We ran r²SCAN on NiCuHf (I4mm) and found that its E$_{form}$ is -0.3 eV atom⁻¹.
When Hg$_{2}$CdMgSe$_{4}$ (Cm) is calculated with SCAN (remark: doubtful: it includes the strain energy of another functional's geometry), the E$_{form}$ is -0.6 eV atom⁻¹.
When GaBP$_{2}$ (P3m1) is calculated with HSE, the E$_{form}$ is -0.2 eV atom⁻¹.
We ran GGA-PBEsol on Au$_{7}$RhTi$_{4}$ (C2/m) and found that its E$_{form}$ is -0.3 eV atom⁻¹.
When CuTi$_{3}$B$_{4}$ (Pmmm) is calculated with PET-OMAD-S (machine-learned potential), the E$_{form}$ is -0.9 eV atom⁻¹.
Measurements on Nb2N (P-31m) find a formation enthalpy of -255.6 kJ/mol (298.15 K, combustion bomb calorimetry). We ran LAK on β-diniobium nitride (P$\bar{3}$1m) and found that its E$_{form}$ is -1.0 eV atom⁻¹.
When IrW$_{2}$Ti (P4$_{2}$/mmc) is calculated with LDA, the E$_{form}$ is -0.3 eV atom⁻¹.
When InZn$_{2}$YMg (I$\bar{4}$m2) is calculated with GGA-PBEsol, the E$_{form}$ is -0.3 eV atom⁻¹.